Computed values

A neutral N vacancy (site 4 of 6) in Ga2B5N6As [Cm] (42-atom cell) was studied in MS1, where its calculated widest gap near the Fermi level equals 1.305 eV and its calculated gap between filled and empty levels equals 0.000 eV.
MgZn5S5Te [P3m1] was studied in DD-r2SCANH, where its calculated widest gap near the Fermi level equals 1.780 eV and its calculated gap between filled and empty levels equals 1.780 eV.
Measurements on undoped NbS3 (P-1) find a band gap of 1.0 eV (photoconduction edge). The point defect Ag_{Nb} (site 2 of 2) in niobium trisulfide-I (1 out of 8) was studied in HSE06 (remark: doubtful), where its calculated widest gap near the Fermi level equals 0.616 eV and its calculated gap between filled and empty levels equals 0.616 eV.
Within mBEEF, a neutral Cd-on-Te antisite in Cd3S2Te [P3m1] (24-atom cell) (remark: doubtful) is found to have a calculated widest gap near the Fermi level of 0.886 eV.
ZrPd2O6 [P-31m] was studied in DD-r2SCANH, where its calculated widest gap near the Fermi level equals 2.524 eV and its calculated gap between filled and empty levels equals 2.524 eV.
In2BP3 [I-4m2] was studied in r2SCAN, where its calculated widest gap near the Fermi level equals 0.556 eV and its calculated gap between filled and empty levels equals 0.556 eV.
Experiment gives MgTe (P63mc) a band gap of 3.49 eV (β, wurtzite, direct). wurtzite MgTe [P63mc] was studied in r2SCANh, where its calculated widest gap near the Fermi level equals 3.680 eV and its calculated gap between filled and empty levels equals 3.680 eV.
Within HSE06, the point defect As_{Ge} (site 4 of 8) in Ge11Si [C2] (1 out of 33) is found to have a calculated widest gap near the Fermi level of 0.491 eV and a calculated gap between filled and empty levels of 0.000 eV.
The point defect V_{Li}^0 in LiGaMn2O6 [R3] (40-site supercell) was studied in HSE06, where its calculated widest gap near the Fermi level equals 1.630 eV, its calculated gap between filled and empty levels equals 0.000 eV, its net spin moment of the cell equals 23 μB and its largest spin moment on one atom equals 3.014 μB.
Within HSEsol, the point defect N_{O} in a sheet of tellurium trioxide (1 out of 24) is found to have a calculated widest gap near the Fermi level of 3.032 eV, a calculated gap between filled and empty levels of 3.032 eV, a net spin moment of the cell of 1 μB and a largest spin moment on one atom of 0.795 μB.
Within DD-PBE0, SrHfV2O8 [P-1] is found to have a calculated widest gap near the Fermi level of 5.767 eV and a calculated gap between filled and empty levels of 5.767 eV.
Within r2SCAN, In3Ga2Al3As8 [Cm] is found to have a calculated widest gap near the Fermi level of 0.900 eV and a calculated gap between filled and empty levels of 0.900 eV.
Within DD-r2SCANH, the point defect Pb_{Li} in Cs3Li3As2 [R-3m] (1 out of 12) (remark: doubtful) is found to have a calculated widest gap near the Fermi level of 1.341 eV.
Within r2SCAN+rVV10, the point defect Mg_{Na} (5-fold site) in sodium manganese pyrophosphate [P-1] (1 out of 8) is found to have a calculated widest gap near the Fermi level of 2.495 eV and a calculated gap between filled and empty levels of 0.206 eV.
SnPtS2Se2 [C2] was studied in HSE06, where its calculated widest gap near the Fermi level equals 0.713 eV and its calculated gap between filled and empty levels equals 0.713 eV.
InGa3Al2N6 [Pmm2] was studied in LDA, where its calculated widest gap near the Fermi level equals 1.484 eV and its calculated gap between filled and empty levels equals 1.484 eV.
Within HSE06, the point defect Cd_{i}^0 in Cd2HgO3 [Cm] (30-site supercell) is found to have a calculated widest gap near the Fermi level of 1.279 eV and a calculated gap between filled and empty levels of 1.279 eV.
Within r2SCAN, MgCdZnSe3 [Cm] is found to have a calculated widest gap near the Fermi level of 1.919 eV and a calculated gap between filled and empty levels of 1.919 eV.
Within DSH, the point defect V_{Al}^0 (site 2 of 4) in Al7P6As [Imm2] (28-site supercell) (remark: doubtful: the moment doesn't fit the electron count, so bands are partly filled on this k-mesh) is found to have a calculated widest gap near the Fermi level of 0.933 eV, a calculated gap between filled and empty levels of 0.000 eV, a net spin moment of the cell of 1.499 μB and a largest spin moment on one atom of 0.236 μB.
Within HSE06, the point defect V_{Hg}^0 (next to 2 S and 2 Se) in Hg3S2Se [Cm] (36-site supercell) is found to have a calculated widest gap near the Fermi level of 0.509 eV and a calculated gap between filled and empty levels of 0.000 eV.
As measured, Zn2TiO4 (cubic inverse spinel, Fd-3m) has an optical gap of 3.56 eV (direct Tauc plot, phase assigned within multiphase powder, diffuse reflectance Tauc plot). ordered inverse spinel zinc orthotitanate was studied in DSH, where its calculated widest gap near the Fermi level equals 5.525 eV and its calculated gap between filled and empty levels equals 5.525 eV.
When undoped Ag3AsO4 (P-43n) is measured, the band gap is 1.55 eV (powder, diffuse reflectance). Within HISS, the point defect S_{O} (2-fold site) in silver(I) arsenate [P-1] (1 out of 16) is found to have a calculated widest gap near the Fermi level of 2.217 eV and a calculated gap between filled and empty levels of 2.217 eV.
In6AlP6Sb [R3m] was studied in B1WC, where its calculated widest gap near the Fermi level equals 0.330 eV and its calculated gap between filled and empty levels equals 0.330 eV.
Experimentally, NiPSe3 (C2/m) has an optical gap of 1.2 eV. Within HISS, nickel phosphorus triselenide [C2/m] (remark: not the ground state) is found to have a calculated widest gap near the Fermi level of 2.181 eV, a calculated gap between filled and empty levels of 2.181 eV and a largest spin moment on one atom of 1.547 μB.